Calculated properties

AlHgCuFe (space group P4mm, no. 99), under 8 GPa pressure | PW91 | net magnetic moment μ: 0.50 Bohr magnetons per atom
C15 Al2Sc (space group Fd-3m, no. 227), biaxially strained by +3% in the (001) plane | GGA-PBEsol (remark: without LO-TO splitting) | ω_max(Γ): 440 1/cm
Mo2WN3 (space group P63/mmc, no. 194), under 2.5 GPa pressure | GGA-PBE | electronic DOS in a window of about ±0.4 eV centered on the Fermi energy: 0.466 states/eV per atom
GeSe (space group P63mc) | r²SCAN | volume: 28.4 A^3/atom; vs measured: GeSe (Pnma): volume = 22.91 Å³/atom (diffraction)
MoTaC2 (space group P-6m2, no. 187) | GGA-PBEsol | ρ: 10.14 g cm⁻³ | average distance from each atom to its closest neighbor: 2.095 angstrom | lattice parameter a: 3.629 angstrom | unit-cell parameter c: 4.320 angstrom | Mo-site bond length averaged over the 5 nearest neighbours: 2.121 angstrom
In2BiScO6 (space group P-3m1, no. 164), at the lattice parameters of YBiIn2O6 | GGA-PBEsol | calculated minimum direct band gap: 1.966 eV
ordered In0.5Ga0.5Sb (space group P3m1, no. 156) | PET-OMAD-S (machine-learned potential) | bulk modulus B0: 44 GPa
ordered W0.5Mo0.5S1.5Se0.5 (space group Cm, no. 8) | LDA | hole effective mass mh* harmonically averaged over directions: 0.730 m0
AlGaTe3 (space group C2/m, no. 12) | GGA-PBEsol | volume: 28.2 A^3/atom
InScO3 (space group R32, no. 155), biaxially strained by -3% in the (0001) plane | RPBE | volume: 12.6 A^3/atom
SnZrPb2O6 (space group P4/mmm, no. 123), under 9 GPa pressure | LAK | calculated bandgap: 3.17 eV
SnTiBa2O6 (space group P4/mmm, no. 123), +3% (001) biaxial strain, out-of-plane dimension fixed | PET-OMAD-S (machine-learned potential) | strain energy Es: 25.56 meV/atom | mean in-plane stress (negative in compression): 9.461 GPa